Calculated properties

DD-RSH-CAM+SOC run on BePbN2 (space group I-42d), on the lattice of BeGeN2 finished: theoretical direct band gap = 1.752 eV
HSE06 run on SrSiNb2O8 (space group C2/m) finished: theoretical direct band gap = 6.049 eV
PBEsol run on Mg3NSb (space group Pm-3m), +1.6% biaxial strain in the (001) plane, other dimensions held finished: theoretical direct band gap = 0.857 eV [experiment: Mg3NSb (Pm-3m): smallest direct gap 1.3 eV (film, 295 K, optical absorption onset)]
r2SCAN0 run on NaK2AlF6 (space group Fm-3m) finished: theoretical direct band gap = 10.97 eV
HSE06 run on Ag2SiSe3 (space group P2_1/c) finished: theoretical direct band gap = 1.823 eV
QSGW run on KBeAs (space group P-6m2), on the lattice of KBeP finished: theoretical direct band gap = 2.171 eV
r2SCAN0 run on Mg2BeCdS4 (space group R3m) finished: theoretical direct band gap = 4.242 eV
B1WC run on CdIn4P4S (space group R3m) finished: theoretical direct band gap = 1.258 eV
r2SCAN+D4 run on H5NCl2 (space group Imm2), at 4 GPa finished: theoretical direct band gap = 6.644 eV
GW (G0W0 from PBEsol) run on LiSc2TaO6 (space group R3), +1.5% biaxial strain in the (0001) plane finished: theoretical direct band gap = 6.258 eV
PBE0 run on HfSnS2Se2 (space group P-3m1) finished: theoretical direct band gap = 2.289 eV
GW (G0W0 from HSE06) run on Sr2PbO4-type Cd2SnO4, +1.5% uniaxial strain along [001] finished: theoretical direct band gap = 2.181 eV
HSE06+D3(BJ) run on SnSe2 (space group P-4m2) finished: theoretical direct band gap = 1.386 eV [experiment: SnSe2 (P-3m1): smallest direct gap 1.62 eV (optical measurement)]
HSE06+D3 run on BF2 (space group P2_1/c) finished: theoretical direct band gap = 6.837 eV
HSE06 run on LiBaN (space group P42/mmc) (remark: doubtful) finished: theoretical direct band gap = 0.549 eV
PBEsol run on InVO4-V, +1.5% biaxial strain in the (100) plane finished: theoretical direct band gap = 1.581 eV